First-principles data

rigid-ion Morse (force field) gives ZnSiO3 in R3c an average volume per atom of 8.9 Å³/atom. Experimentally, ZnSiO3 (C2/c) has a volume of 11.05 Å³/atom (diffraction).
r²SCAN predicts that monoclinic Ga$_2$AlB$_3$N$_2$Sb$_4$ in Cm, monoclinic has an elastic Debye temperature θ$_D$ of 352.7 K.
AM05 predicts that monoclinic RhAgTe$_4$ in P2/m, monoclinic has an average volume per atom of 25.5 Å³/atom.
rVV10 gives hexagonal VWSe$_2$Te$_2$ in P$\bar{6}$m2, hexagonal a K$_0$ of 40 GPa.